When Ag2SbOF5 (space group #44) is calculated with r²SCAN, the density is 4.404 g/cm³, the average nearest-neighbor distance is 1.971 Å, the unit-cell edge length a is 6.537 Å, the b is 7.797 Å, the unit-cell edge length c is 6.635 Å and the mean bond length between the Sb site and its 6 nearest neighbours is 1.922 Å. When LiK2Sb (space group #160) is calculated with PET-MAD-S 1.6 (machine-learned potential), the bulk modulus is 14 GPa. When Mo2ReS5Te (space group Cm) is calculated with HSE06+D3(BJ), the calculated bandgap energy is 0.00 eV. When Pd2ZrLaSb2 (space group #164) is calculated with SevenNet-0 (machine-learned potential) (remark: without LO-TO splitting), the highest Γ-point phonon frequency is 171 cm-1. We ran WC on Ru3Sc3Ge2Si (space group #189) and found that its density of states within about 0.2 eV of the Fermi energy is 0.305 states/eV per atom. When IrGe (space group #194) is calculated with HSE06, the density of states within about 0.2 eV of the Fermi energy is 0.279 states/eV per atom and the ⟨vF⟩ is 10.77 10⁵ m/s. As measured, unstrained SiO2 (P3121) has a volume of 12.58 Å³/atom (diffraction). When beta-cristobalite SiO2 (space group #122) (+4.5% biaxial strain parallel to (110)) is calculated with HSE06, the average volume per atom is 16.7 Å^3/atom. When Sr4SnTe5 (space group R-3m) is calculated with HSE06, the formation enthalpy is -1.60 eV/atom. When SnSc2PbO6 (space group #146) is calculated with r²SCAN, the lowest zone-center optical phonon frequency (negative if imaginary) is 83.06 cm-1. When MnCaSe2O8 (space group #12) is calculated with SCAN+rVV10, the largest on-site spin moment is 4.517 Bohr magnetons. We ran r²SCAN on AuCs2F (space group #63) and found that its average volume per atom is 34.4 Å^3/atom. We ran PBEsol on A-type Ac2O3 (under 8 GPa) and found that its εs is 19.6. We ran PET-OMAD-S (machine-learned potential) on W3TiB4 (space group #25) and found that its formation enthalpy is -0.64 eV/atom. We ran PET-OMat-S (machine-learned potential) on AlIn6As7 (space group #160) and found that its lowest zone-center optical phonon frequency (negative if imaginary) is 25.40 cm-1, its average lattice thermal conductivity at 300 K is 14.04 W/mK, its lattice thermal conductivity perpendicular to the c axis at 300 K is 15.01 W/mK, its κph ∥ c at 300 K is 12.10 W/mK and its mean phonon thermal conductivity κph at 300 K, excluding phonon-isotope scattering is 14.06 W/mK. We ran LDA on TaAg2 (space group Cmcm) and found that its density of states within about 0.4 eV of the Fermi energy is 0.664 states/eV per atom. When Sr2LiNa3O4 (space group #8) (+2% biaxial strain parallel to (100)) is calculated with r²SCAN, the εs is 14.8. We ran r²SCAN on Ca5SrS6 (space group #12) (remark: without LO-TO splitting) and found that its highest Γ-point phonon frequency is 272 cm-1. We ran r²SCAN0 on KAg2AsCl6 (space group R-3) and found that its calculated lowest direct bandgap is 5.271 eV. When WOF3 (space group #63) (+0.8% biaxial strain parallel to (100)) is calculated with HSE06, the calculated bandgap energy is 0.00 eV. We ran r²SCAN0 on MgAgCl3 (space group R-3) (+3% biaxial strain in the (0001) plane) and found that its calculated lowest direct bandgap is 5.787 eV. We ran r²SCAN on HgAsP (space group R3m) and found that its hole conductivity effective mass (directional harmonic mean) is 0.325 m_e, its isotropic shear modulus μ (Hill approximation) is 13.17 GPa, its polycrystalline Young's modulus (Hill) is 33.50 GPa, its second-order elastic constant C11 is 95.74 GPa and its second-order elastic constant C12 is 19.97 GPa. When α-GaCuO2 is calculated with r²SCAN+D3(BJ)-ATM, the εs is 9.8. In experiments on NbLuO4 (C2/c), the static permittivity is 17.4 (ceramic, microwave frequency (GHz)). We ran PBEsol on scheelite NbLuO4 and found that its εs is 23.2. When Al3PAsSb (space group #20) (under 4.5 GPa) is calculated with HSE06, the calculated lowest direct bandgap is 1.760 eV. When Ga2SbSe4 (space group #87) (constrained to the Ga2SbS4 lattice) is calculated with PBEsol, the density of states within about 0.2 eV of the Fermi energy is 0.484 states/eV per atom. When NbTa2VC4 (space group #47) is calculated with HSE06 (remark: doubtful: it includes the strain energy of another functional's geometry), the formation enthalpy is -0.65 eV/atom. We ran B3LYP on MgCaSe2 (space group #123) and found that its calculated lowest direct bandgap is 2.692 eV. In the lab, unstrained SnO2 (tetragonal, P42/mnm) shows a band gap of 3.6 eV. We ran PBEsol on rutile SnO2 (space group P42/mnm) (+3.6% biaxial strain in the (110) plane, other dimensions held) (remark: doubtful: the gap is so narrow that the bands may be crossed or inverted) and found that its calculated lowest direct bandgap is 0.130 eV. When SnSi7 (space group Cm) (+1.6% biaxial strain in the (001) plane, other dimensions held) is calculated with r²SCAN, the calculated bandgap energy is 0.50 eV. We ran rVV10 on InBiSb2S6 (space group #8) (under 4 GPa) (remark: without LO-TO splitting) and found that its highest Γ-point phonon frequency is 292 cm-1. We ran EAM (force field) on AlCuNiZr (space group #216) (+0.75% biaxial strain parallel to (001)) and found that its strain energy is -0.063 meV atom⁻¹ and its mean biaxial stress (tension positive) is -0.065 GPa. We ran r²SCAN on Cu3Au-type Pt3Mn (+1% biaxial strain parallel to (111)) (remark: without LO-TO splitting) and found that its highest Γ-point phonon frequency is 207 cm-1.